The (0001) surface plane of Bi1 Ga1 O6 Te1 in P-31c was studied in r2SCAN, where its ionization energy equals 5.5 eV.
Within r2SCAN, the (1 0 1) surface plane of Bi1 Cl1 Mn1 S2 in Pnma is found to have an ionization energy of 5.9 eV.
The (1 0 2) surface plane of Ce3 O8 Zr1 in P4/mmm was studied in r2SCAN, where its ionization energy equals 6.5 eV.
The (11-20) surface plane of Be3 Se4 Zn1 in R3m was studied in r2SCAN, where its ionization energy equals 6.0 eV.
Within r²SCAN+rVV10, the (21-31) surface plane of La6 Mo1 O12 in R-3 is found to have an ionization energy of 5.5 eV.
Within r²SCAN+rVV10, the (11-20) surface plane of Cd1 In1 P1 S1 in R3m is found to have an ionization energy of 5.8 eV.
The (1 0 0) surface plane of Pr1 S3 Sm1 in Pnma was studied in r²SCAN+rVV10 (remark: 4f levels left out), where its ionization energy equals 6.3 eV.
The (4 2 -1) surface plane of Gd2 Mo1 O6 in C2/c was studied in r2SCAN, where its ionization energy equals 6.3 eV.
Within r2SCAN, the (0 1 0) surface plane of Al1 Cu1 S1 Te1 in Cc is found to have an ionization energy of 5.4 eV.
Within r²SCAN+rVV10, the (2 0 1) surface plane of C1 Cl1 N3 Nd2 in Cmmm (remark: 4f levels left out) is found to have an ionization energy of 4.2 eV.
Within r2SCAN, the (2 1 0) surface plane of Bi1 Ir1 Se1 in P213 is found to have an ionization energy of 4.7 eV.
The (1 1 0) surface plane of Nd(HCO2)(SO4)·H2O in P41 was studied in r²SCAN+rVV10 (remark: 4f levels left out), where its ionization energy equals 7.3 eV.
Within r²SCAN+rVV10, the (0001) surface plane of La1 Se2 Tl1 in R-3m is found to have an ionization energy of 4.6 eV.
The (1 0 0) surface plane of Bi1 In1 S3 in P21/m was studied in r²SCAN+rVV10, where its ionization energy equals 6.3 eV.
The (2 1 0) surface plane of P1 Pd1 Sc1 in Pnma was studied in r2SCAN, where its ionization energy equals 3.9 eV.
The (01-12) surface of alpha-Fe2O3 in R-3c was studied in r²SCAN+U, where its ionization energy equals 6.1 eV. Experiment gives Fe2O3 (hematite (alpha, corundum type), R-3c) an ionisation energy of 6.6 eV (film, photoelectron spectroscopy).